DFT results

Within LDA (VWN), Hf2NP (R-3m) is found to have an average DOS within approximately ±0.4 eV of the Fermi level of 0.267 states/eV per atom.

Within DFT-PBEsol, the TiSiC₂ (11-20) surface (P3m1, No. 156) (film 9.7 angstroms in thickness) is found to have an ionization potential (IP) of 4.3 eV.

Within PET-OMat-S (machine-learned potential), TiCd (P4/nmm, No. 129) is found to have a volume of 19 Å3/atom. As measured, it has a volume of 18.88 Å³/atom (diffraction).

Within AM05, the point defect Cᵢ× in Ru₂CoNi₃Al₆ (Cmmm, No. 65) (36-site supercell, all Δμ = 0 relative to the elemental phases) (remark: doubtful: it includes the strain energy of another functional's geometry) is found to have a ΔEf of 2.4 eV.

the LiBeAs (100) surface (P4/nmm, No. 129) (film 11.2 angstroms in thickness) was studied in DFT-PBEsol, where its surface energy σ equals 0.7 J/m2.

The (100) facet of stishovite (SiO₂) (P4₂/mnm, No. 136) (film 10.5 angstroms in thickness) was studied in HSEsol, where its theoretical minimum direct band gap equals 6.612 eV. Measurements on bulk SiO2 (P42/mnm) find an optical gap of 8.75 eV (single crystal, 290 K, optical absorption threshold).

The point defect Mgᵢ× in MgZn₃O₄ (P3m1, No. 156) (32-atom simulation cell) was studied in HSE06@PBE (remark: doubtful: the cell, or its vacuum, may be too small for this result), where its theoretical largest Eg near the Fermi energy equals 2.036 eV and its theoretical HOMO-LUMO energy gap ΔEHL equals 2.036 eV. In experiments on Mg0.25Zn0.75O (alloy, wurtzite, P63mc), the band gap is 3.8 eV (film, 300 K, optical absorption).

Within CHGNet 0.3.0 (machine-learned potential), AlIn3P4 (P-43m) is found to have a bulk modulus B0 of 42 GPa.

The point defect Ca(K) (11-fold site) in K₃As (P6₃/mmc, No. 194) (5.56% Ca-doped) was studied in HSE06+D3(BJ) (remark: doubtful: the step to a band edge, which was taken from another method's bands, may not hold here), where its theoretical HOMO-LUMO energy gap ΔEHL equals 0.000 eV.

Within PW91, TiW₂ (P-3m1, No. 164) is found to have an average DOS within approximately ±0.2 eV of the Fermi level of 1.062 states/eV per atom and an average Fermi velocity of 3.848 10⁵ m/s.

Sc₂SbAsSe₄Te₂ (Pm, No. 6) was studied in PBE+D3(BJ), where its average electron effective mass equals 0.55 m_e.

Within DFT (LDA), the point defect Ga(Si) (site 3 of 3) in Sn₂Ge₃Si₃ (P3m1, No. 156) (on 1 of 12 sublattice sites) is found to have an energy of substitution of -0.2 eV.